Calculated properties

| crystal | symmetry | theory | result | expt. |
|---|---|---|---|---|
| HP-Bi2O3 | P31c | PET-OMat-S (machine-learned potential) | cell volume per atom 17 A^3/atom | Bi2O3 (P-421c): volume = 16.88 Å³/atom (diffraction) |
| Pd1 Pt1 | Pmmn | r²SCAN | near-Fermi-level density of states (DOS, window half-width ≈ 0.2 eV) 1.879 states/eV per atom; average Fermi velocity 2.709 10⁵ m/s; Hill-averaged shear modulus G<sub>H</sub> 52.82 GPa; isotropic Young's modulus in the Voigt–Reuss–Hill (VRH) scheme 147.2 GPa; Poisson's ratio (Voigt–Reuss–Hill average) 0.393; polycrystalline longitudinal sound velocity 4.255 km s⁻¹ | - |